{"compound": "rock-salt InN", "space_group": "Fm-3m", "experiment": "InN (P63mc): volume 15.39 Å³/atom (diffraction)", "method": "PBE", "volume [Å³/atom]": 13}
{"compound": "Sn2GeSi7", "space_group": "R3m, #160", "system": "(0001) plane strained biaxially by -1.5%", "method": "r²SCAN", "volume [Å³/atom]": 22}
{"compound": "MnBi2O4", "space_group": "P4/ncc, #130", "method": "PBE+U", "volume [Å³/atom]": 17}
{"compound": "Pb2SnZrO6", "space_group": "P4/mmm, #123", "method": "PBE", "volume [Å³/atom]": 15}
{"compound": "KAu3S2", "space_group": "C2/m, #12", "system": "uniaxial strain ε = +2.25% along [001]", "method": "r²SCAN", "volume [Å³/atom]": 26}
{"compound": "MgZn2O3", "space_group": "C2/m, #12", "system": "uniaxial strain ε = +0.8% along [100]", "method": "rigid-ion Morse (force field)", "volume [Å³/atom]": 9}
{"compound": "TaN (tantalum nitride)", "space_group": "P-62m, #189", "experiment": "volume 11.34 Å³/atom (diffraction)", "method": "r²SCAN", "volume [Å³/atom]": 11}
{"compound": "Zn2PH", "space_group": "P-6m2, #187", "method": "PBEsol", "volume [Å³/atom]": 16}
{"compound": "Pd2GeSi", "space_group": "Pmn21, #31", "system": "(001) plane strained biaxially by +1.5%", "method": "PBEsol", "volume [Å³/atom]": 15}
{"compound": "MgPbSe2", "space_group": "R3m, #160", "method": "LDA", "volume [Å³/atom]": 30}
{"compound": "Mg2InVO6", "space_group": "Cc, #9", "system": "(001) plane strained biaxially by +1%", "method": "r²SCAN", "volume [Å³/atom]": 12}
{"compound": "PbTiO3 (lead titanate)", "space_group": "Pm-3m, #221", "system": "under 5 GPa", "experiment": "PbTiO3 (P4mm) at ambient pressure: volume 12.66 Å³/atom (90 K, diffraction)", "method": "WC", "volume [Å³/atom]": 12}